{"compound": "In3AsSb2", "space_group": "Cm", "system": "+1.6% uniaxial strain along [010], other dimensions held", "method": "PBEsol", "mean nearest-neighbour distance [angstrom]": 2.901, "shortest In–neighbor distance in the first coordination shell [angstrom]": 2.823, "d_max from In to its first coordination shell [angstrom]": 3.727}
{"compound": "Ba3SSe2", "space_group": "P-3m1", "method": "MACE-MPA-0 (machine-learned potential)", "wavenumber of the lowest-lying optical phonon at the Brillouin zone centre (negative if imaginary) [cm^-1]": 59.29}
{"compound": "chromium hafnium tantalum carbide (Cr3Hf2Ta3C8)", "space_group": "P2/m", "system": "uniaxially strained by +4.5% along [001]", "method": "HSE06", "calculated energy gap [eV]": 0.00}
{"compound": "RhRu7 intermetallic", "space_group": "Fm-3m", "method": "PBEsol", "ρ [g/cm^3]": 12.59, "mean nearest-neighbour distance [angstrom]": 2.664, "lattice parameter along the a axis [angstrom]": 7.534, "mean distance between the ruthenium site and the 12 closest atoms [angstrom]": 2.664}
{"compound": "C20H8I2Mn2O8S2", "space_group": "P-1", "method": "HSE06", "calculated Eg^dir [eV]": 3.012}
{"compound": "cubic Laves phase NbCo2", "method": "PET-MAD-S 1.6 (machine-learned potential)", "cell volume per atom [Å^3/atom]": 12.4, "experimental value": "volume 12.95 Å³/atom (diffraction)"}
{"compound": "scandium niobium oxide (ScNbO4)", "space_group": "P-4m2", "system": "lattice fixed to that of YNbO4", "method": "evGW0@r²SCAN", "calculated Eg^dir [eV]": 3.317, "experimental value": "unstrained ScNbO4 (monoclinic wolframite-type, P2/c): band gap 4.8 eV (powder, UV-vis diffuse reflectance)"}
{"compound": "V4Ni intermetallic", "space_group": "Fmmm", "system": "under 12 GPa pressure", "method": "MACE-MPA-0 (machine-learned potential)", "Voigt–Reuss–Hill shear modulus [GPa]": 64.66, "E_Hill [GPa]": 178.8, "Poisson's ratio from the Hill-averaged bulk and shear moduli": 0.383, "isotropic aggregate VP [km/s]": 6.887, "polycrystalline shear wave velocity [km/s]": 3.002, "Debye temperature ΘD from the average sound velocity [K]": 439.1}
{"compound": "strontium indium arsenide (SrIn4As2)", "space_group": "C2/m", "method": "r²SCAN", "mean distance between the strontium site and the 14 closest atoms [angstrom]": 3.570}
{"compound": "Mg2Ga2Sn3 intermetallic", "space_group": "P-1", "method": "PBEsol", "remark": "doubtful: the cells may differ in a second way, such as a distortion that only some of them made, so their differences needn't come from the stated change", "mean distance between the magnesium site and the 9 closest atoms [angstrom]": 3.196}
{"compound": "C10H8Br2F2Sb2Pt", "space_group": "P-1", "method": "HSE06+D3", "calculated energy gap [eV]": 0.96}
{"compound": "barium copper bismuth sulfide (BaCuBiS3)", "space_group": "P2_1/m", "method": "MACE-MPA-0 (machine-learned potential)", "formation energy from the elements [eV per atom]": -0.93}
{"compound": "ε-InSe", "space_group": "P-6m2", "system": "uniaxial strain ∥ [11-20]: +3.6%, transverse dimensions constant", "method": "GW (G0W0 from HSE06)", "calculated Eg^dir [eV]": 1.256, "experimental value": "unstrained InSe (P-6m2): band gap 1.31 eV (4 K, near-band-edge photoluminescence peak)"}
{"compound": "iron phosphide (FeP4)", "space_group": "C222_1", "method": "PBEsol", "formation energy from the elements [eV per atom]": -0.50}
{"compound": "cassiterite (SnO2)", "system": "biaxially strained by -3% in the (100) plane", "method": "r²SCAN+rVV10", "conduction-band effective mass [mₑ]": 0.24, "experimental value": "unstrained SnO2 (P42/mnm): electron mass 0.3 m_e (density-of-states)"}
{"compound": "Sr2VGeO6", "space_group": "Fm-3m", "method": "HSE06", "remark": "doubtful: the cells may differ in a second way, such as a distortion that only some of them made, so their differences needn't come from the stated change", "calculated energy gap [eV]": 0.00}
{"compound": "Ba3Mg3In2Ga intermetallic", "space_group": "P-62m", "method": "PBEsol", "Voigt–Reuss–Hill shear modulus [GPa]": 14.87, "E_Hill [GPa]": 38.02, "C11 [GPa]": 41.88, "C12 [GPa]": 17.43, "C13 [GPa]": 23.19, "C33 [GPa]": 48.32}
{"compound": "Ti5Co6Cu intermetallic", "space_group": "Immm", "system": "uniaxially strained by +1.5% along [001]", "method": "r²SCAN", "cell volume per atom [Å^3/atom]": 12.4}
{"compound": "HfCuIr2Co2Al2", "space_group": "P-4m2", "system": "biaxially strained by -3% in the (001) plane", "method": "r²SCAN", "density of states within about 0.2 eV of the Fermi energy [states/eV per atom]": 0.432, "elastic strain energy [meV/atom]": 17.28, "avg. in-plane stress (+ = tension) [GPa]": -5.686}
{"compound": "Sb2MoO6", "space_group": "Aea2", "method": "r²SCAN", "remark": "doubtful", "conduction-band effective mass [mₑ]": 0.85}
{"compound": "nickel silver sulfide (Ni2AgS4)", "space_group": "P2/m", "method": "r²SCAN", "formation energy from the elements [eV per atom]": -0.31}
{"compound": "barium yttrium lithium telluride (BaYLiTe3)", "space_group": "P2_1/m", "system": "lattice fixed to that of BaYLiSe3", "method": "LAK", "hole conductivity effective mass (directional harmonic mean) [mₑ]": 0.491}
{"compound": "TiNbMoCu intermetallic", "space_group": "Pmmm", "system": "biaxially strained by +1% in the (001) plane", "method": "BLYP", "density of states within about 0.4 eV of the Fermi energy [states/eV per atom]": 0.892}
{"compound": "Ge4SeTe3", "space_group": "Pmc2_1", "method": "r²SCAN+rVV10", "formation energy from the elements [eV per atom]": -0.06}
{"compound": "Ba2IrPtIn4 intermetallic", "space_group": "Amm2", "method": "r²SCAN", "remark": "doubtful", "density of states within about 0.2 eV of the Fermi energy [states/eV per atom]": 0.391}
{"compound": "Co5Al3 intermetallic", "space_group": "P3m1", "method": "PET-OMat-S (machine-learned potential)", "cell volume per atom [Å^3/atom]": 12.2}
{"compound": "calcium manganese selenide (Ca5MnSe6)", "space_group": "C2/m", "method": "PBEsol", "remark": "doubtful", "conduction-band effective mass [mₑ]": 0.46}
{"compound": "Ba2BiAsO6", "space_group": "Fm-3m", "method": "MACE-MPA-0 (machine-learned potential)", "wavenumber of the lowest-lying optical phonon at the Brillouin zone centre (negative if imaginary) [cm^-1]": 23.02}
{"compound": "strontium zinc oxide (Sr3ZnO4)", "space_group": "Amm2", "method": "rigid-ion Morse (force field)", "remark": "without LO-TO splitting", "ω_max(Γ) [cm^-1]": 543}
{"compound": "Ga5Al2P4Sb3", "space_group": "R3m", "method": "r²SCAN", "formation energy from the elements [eV per atom]": -0.32}
{"compound": "Hf4WS4Se6", "space_group": "P3m1", "method": "LDA", "remark": "doubtful: the average over energy may be far from the value at the Fermi level itself, and can even change the other way", "density of states within about 0.4 eV of the Fermi energy [states/eV per atom]": 0.225}
{"compound": "scandium indium oxide (ScInO3)", "space_group": "R-3", "method": "PBEsol", "hole conductivity effective mass (directional harmonic mean) [mₑ]": 2.379, "Voigt–Reuss–Hill shear modulus [GPa]": 62.20, "E_Hill [GPa]": 162.4, "C11 [GPa]": 272.3, "C12 [GPa]": 123.6}